Computed values

At the r2SCAN+rVV10 level, the barium rhodium bismuth antimonide BaRhBiSb (Cmcm) shows a calculated band gap with spin-orbit coupling of 0.00 eV. According to HSE06, the cesium thallium antimonide CsTl2Sb (Cmcm) has a calculated band gap with spin-orbit coupling of 0.00 eV. According to r2SCAN, the Nb-Ir-Ga compound Nb5Ir4Ga (P4/mmm) has a calculated band gap with spin-orbit coupling of 0.00 eV. According to HSE06, the La-Rh-Bi compound La2Rh3Bi5 (Cmc21) has a calculated band gap with spin-orbit coupling of 0.00 eV. At the r2SCAN level, Zr2PtGa (P21/m) shows a calculated band gap with spin-orbit coupling of 0.00 eV. At the HSE06 level, Pt2InSb (Pbcm) shows a calculated band gap with spin-orbit coupling of 0.00 eV. According to r2SCAN, the Fe-Sn compound FeSn (Pmma) has a calculated band gap with spin-orbit coupling of 0.00 eV. Experiment gives FeSn (P6/mmm) a band gap of 0 eV (metallic, no gap). At the HSE06 level, Y6Te5Se (C2/m) shows a calculated band gap with spin-orbit coupling of 0.00 eV. According to HSE06, the copper palladium iridium sulfide CuPdIrS4 (Imma) has a calculated band gap with spin-orbit coupling of 0.00 eV. According to HSE06, the potassium rhodium iridium sulfide K4RhIr3S8 (R-3m) has a calculated band gap with spin-orbit coupling of 1.94 eV. According to HSE06, the indium zirconium selenide In3ZrSe6 (P21/m) has a calculated band gap with spin-orbit coupling of 0.00 eV. According to r2SCAN, Hf2Pd3Cu (P4mm) has a calculated band gap with spin-orbit coupling of 0.00 eV. According to r2SCAN, the plutonium nickel phosphide PuNiP (P63/mmc) has a calculated band gap with spin-orbit coupling of 0.00 eV. At the r2SCAN level, the Au-Zn-Ga compound Au2Zn8Ga (C2/m) shows a calculated band gap with spin-orbit coupling of 0.00 eV. At the r2SCAN level, the Ba-Ag-Sn compound Ba2Ag15Sn2 (R-3m) shows a calculated band gap with spin-orbit coupling of 0.00 eV. At the r2SCAN+rVV10 level, the niobium rhodium telluride NbRhTe4 (Pmn21) shows a calculated band gap with spin-orbit coupling of 0.00 eV. At the r2SCAN level, the Ni-Pt-Cu compound NiPt2Cu (R-3m) shows a calculated band gap with spin-orbit coupling of 0.00 eV. According to r2SCAN, the Ta-V-W compound TaV5W4 (P4/mmm) has a calculated band gap with spin-orbit coupling of 0.00 eV. At the r2SCAN+rVV10 level, the thallium platinum iodide Tl2PtI5 (Fmmm) shows a calculated band gap with spin-orbit coupling of 0.00 eV. At the r2SCAN+rVV10 level, Ge3SeTe3Y8 (R-3m) shows a calculated band gap with spin-orbit coupling of 0.00 eV. At the r2SCAN level, NiIr (C2/m) shows a calculated band gap with spin-orbit coupling of 0.00 eV. At the r2SCAN level, the Ca-Pt-Cu-Al compound Ca2PtCu3Al4 (P-4m2) shows a calculated band gap with spin-orbit coupling of 0.00 eV. According to r2SCAN, AuC2GeHf4 (P-6m2) has a calculated band gap with spin-orbit coupling of 0.00 eV. According to r2SCAN, Sc4CoBi (C2/c) has a calculated band gap with spin-orbit coupling of 0.00 eV. According to HSE06, Y3Bi2As (I4/mmm) has a calculated band gap with spin-orbit coupling of 0.00 eV. According to r2SCAN+rVV10, the hafnium vanadium sulfide Hf3VS8 (C2/m) has a calculated band gap with spin-orbit coupling of 0.00 eV. According to r2SCAN, AgPtIrO6 (P-31c) has a calculated band gap with spin-orbit coupling of 0.00 eV. According to r2SCAN, the strontium iridium palladium germanide SrIrPdGe2 (I-4m2) has a calculated band gap with spin-orbit coupling of 0.00 eV. According to HSE06, the sodium tantalum nitride NaTa3N5 (Cmcm) has a calculated band gap with spin-orbit coupling of 0.00 eV. According to r2SCAN+rVV10, the radium indium phosphide RaInP (Pnma) has a calculated band gap with spin-orbit coupling of 0.00 eV. According to r2SCAN, the tungsten molybdenum nickel boride W2MoNiB3 (Cmcm) has a calculated band gap with spin-orbit coupling of 0.00 eV. At the r2SCAN level, the barium iridium silicide BaIrSi2 (R-3m) shows a calculated band gap with spin-orbit coupling of 0.00 eV.